Calculated properties

Sr₂Rh₃Sn (space group R-3m), substitutional Pb impurity at the Sn site, 1 in 4 by HSE12s → DOS within ~0.4 eV of E_F 0.401 states/eV per atom
K3TiTa2O9 (space group P-3m1), neutral O vacancy (next to 1 Ta and 1 Ti), 30-atom cell, from the pure elements by r²SCAN (remark: doubtful) → defect formation energy -0.1 eV
YCoAl₂ (space group Cmcm), (001) face, 7.0 Å film by SOGGA → DOS within ~0.2 eV of E_F 0.553 states/eV per atom
CaMg2N2 (space group P-3m1) by HSE06 → theoretical maximum bandgap in the neighbourhood of the Fermi energy 3.284 eV, theoretical occupied-unoccupied gap 3.284 eV [measured: band gap = 3.2 eV (trigonal P-3m1, powder, 300 K, diffuse reflectance)]